Simulation summary

| Formula | Space group | Theory | Volume [Å³ per atom] | experimental value |
|---|---|---|---|---|
| Ca2CoGaO5 | #1 | r2SCAN+U | 12 | - |
| LaBO3 | Pnma | r2SCAN | 12 | volume = 12.52 Å³/atom (diffraction) |
| ScSe | P63/mmc | r2SCAN | 21 | ScSe (Fm-3m): volume = 20.09 Å³/atom (diffraction) |
| AlPtTi | #194 | r2SCAN | 15 | - |
| Ba2O6WYb | #225 | r2SCAN | 15 | - |
| Cl4OS | #8 | r2SCAN+D4 | 29 | - |
| Ca2ScSbO6 | P21/c | PBE | 13 | - |
| Cu3KS3 | #69 | r2SCAN+rVV10 | 20 | - |
| Br4CuMn | #13 | r2SCAN+U+rVV10 | 26 | - |
| Ca2BiVO6 | Cmc21 | r2SCAN | 15 | - |
| CeCsF6Yb | #216 | r2SCAN+U | 22 | - |
| BiKMn | #129 | PBE | 31 | - |
| Al2BaGe4 | #139 | r2SCAN | 25 | - |
| CoFeGeRu | #216 | r2SCAN | 13 | - |
| K2MgO6Si2 | #121 | r2SCAN | 20 | - |
| Th7Ge3 | P63mc | LDA | 27 | - |